Simulation summary

## SrCaC4N4S4 (#5)
PBEsol results
Debye characteristic temperature from elastic data: 324.7 K

## VClBr3 (#31), at 1 GPa
HSE06+D3(BJ) results
largest single-site spin moment (m_max): 0.956 μ_B

## chalcopyrite CdSiP2
HSE06 results
calculated band-gap energy: 2.01 eV
measured: band gap = 2.34 eV (chalcopyrite, single crystal, 300 K, optical absorption edge)

## Sr4ZnIn (#123), +1.2% uniaxial strain along [001]
r2SCAN results
lowest ω_opt(Γ) (< 0 if imaginary): 32.18 1/cm